DFT results

We ran r2SCAN meta-GGA on YCrFeGe2 (I-4m2, no. 119) and found that its maximum local moment m_max is 2.43 Bohr magnetons, its saturation magnetic polarisation Js is 0.00 T, its absolute value of the spin polarization at EF is 0.0 % and its energy advantage of parallel spin alignment over the best alternative arrangement is -30 meV per magnetic atom.

We ran r2SCAN meta-GGA on Na4CoO4 (Cmcm, no. 63) and found that its crystal density is 2.90 g cm⁻³, its energy relative to competing phases is 76 meV/atom and its E_coh is 3.71 eV per atom. Experimentally, Na4CoO4 (triclinic, P-1) has a density of 2.87 g/cm³ (directly measured, not X-ray density).

When Ba2MnSiO6 (P2_1/m, no. 11) is calculated with r²SCAN+U (remark: the magnetic order is undecided), the magnetic moment is 0.30 Bohr magnetons per atom.

We ran HSE06 hybrid DFT on Hg2TiI6 (P-1) and found that its computed minimum direct band gap is 1.42 eV.

When ThV2O7 (I4/mmm, no. 139) is calculated with the learned potential PET-OMATPES, at its own relaxed structure and not DFT's, the volume after relaxation with a machine learning potential is 12.01 Å3/atom, the E_f (MLIP energies, MLIP-relaxed geometries) is -2.856 eV per atom and the MLIP energy above competing phases (MLIP-relaxed structures) is 123 meV/atom. In experiments on ThV2O7 (Pna21), the volume is 14.23 Å³/atom (293 K, diffraction).

When WCoSi (Pnma, no. 62) is calculated with r²SCAN+rVV10, the magnetic moment is 0.00 Bohr magnetons per atom.

When rhodochrosite (manganous carbonate) is calculated with DFT (PBE), the maximum local moment m_max is 4.19 Bohr magnetons, the saturation magnetic polarisation Js is 0.00 T and the energy advantage of parallel spin alignment over the best alternative arrangement is -36 meV per magnetic atom. Experimentally, it has an ordered moment of 5 μB (calcite, for Mn).

When Cu2SiS3 (Imm2) is calculated with r²SCAN+rVV10, the V/N is 17.2 Å3/atom.

When Na2PtH4 (I4/mmm) is calculated with r2SCAN meta-GGA, the ΔEf is -0.44 eV per atom.

When CuMnInTe3 (Cm) is calculated with r2SCAN meta-GGA, the crystal density is 5.56 g cm⁻³, the energy relative to competing phases is 15 meV/atom and the E_coh is 3.15 eV per atom.

We ran a learned potential, which relaxed it where DFT didn't on K7Sb6S13 (R-3) and found that its volume after relaxation with a machine-learning potential only is 26.16 Å3/atom, its formation energy of the structure optimised solely with a machine-learnt potential is -0.808 eV per atom and its E_hull (ML potential only, no DFT relaxation) is 74 meV/atom.

When Mn3W2Br12 (C2/m, no. 12) is calculated with r²SCAN+U+rVV10, the ΔEf is -0.94 eV per atom.

When Gd2PtGe (Amm2, no. 38) is calculated with r2SCAN meta-GGA, the compression modulus is 93 GPa.

When cesium trichlorochromate(II) (I4/mcm, no. 140) (double counting: following, kelvin: 600) is calculated with PBEsol+DMFT at 600 K, paramagnetic, the maximum single-axis long-lived local moment of the paramagnetic phase from DMFT is 3.9 Bohr magnetons and the largest DMFT instantaneous local moment m_inst along the spin quantisation axis is 4.00 Bohr magnetons.

We ran r²SCANh on lithium nickel dioxide (P2_1/c, no. 14) and found that its r2SCANh band gap is 1.50 eV and its Eg,dir − Eg (r2SCANh) is 0.44 eV. As measured, LiNiO2 (R-3m) has a band gap of 0.4 eV (powder).

When LaMnAgGe2 (I-4m2, no. 119) is calculated with r2SCAN meta-GGA, the maximum local moment m_max is 3.92 Bohr magnetons, the saturation magnetic polarisation Js is 0.47 T, the absolute value of the spin polarization at EF is 42 % and the energy advantage of parallel spin alignment over the best alternative arrangement is 57.3 meV per magnetic atom.